[r2SCAN+rVV10] triclinic C6H9IS3 (P-1): electron effective mass for density of states calculations = 5.3 m_0, electron effective density of states (Nc) at 300 K = 3e+20 per cm³, energy separation to the next conduction band = 0.02 eV, hole effective mass = 12 m_0, valence-band density-of-states effective mass = 13 m_0, VB effective density of states at 300 K = 1.2e+21 per cm³
[DFT (r2SCAN)] tetragonal EuCo2As2 (I4/mmm): bulk modulus B = 86 GPa [measured: bulk modulus 48 GPa (powder, synchrotron XRD in a diamond anvil cell)]
[DFT (r2SCAN)] orthorhombic CaIr3Si2 (Imma): stiffness matrix element C44 = 115 GPa, stiffness matrix element C55 = 88.1 GPa, stiffness matrix element C66 = 90.7 GPa
[DFT (r2SCAN)] orthorhombic Hf4RhGa3 (Pmm2): L* = 76, redness (a*) = 4, CIELAB b* = 3, chroma C* = 5
[DFT (r2SCAN)] LaRhIrAs2 (P4/nmm): resistivity × MFP, worst axis = 50.2 ×10⁻¹⁶ Ω m²
[r2SCAN+U] monoclinic Ca2FeVO6 (P21/c): conduction-band effective mass along b = 1.6 m_0, electron mass in a direction 16° away from the perpendicular to the b–c plane = 2.3 m_0, electron mass 16° off the c-axis = 5.3 m_0
[DFT (r2SCAN)] orthorhombic TlScSb2O8 (Cmmm): energy separation between the two highest valence bands = 0.27 eV
[r2SCAN+rVV10] BaAsN (C2/m): distance between nearest nitrogen atoms = 1.12 angstrom, distance between nearest arsenic atoms = 2.44 angstrom, nearest-neighbour bond length d(Ba–N) = 2.87 angstrom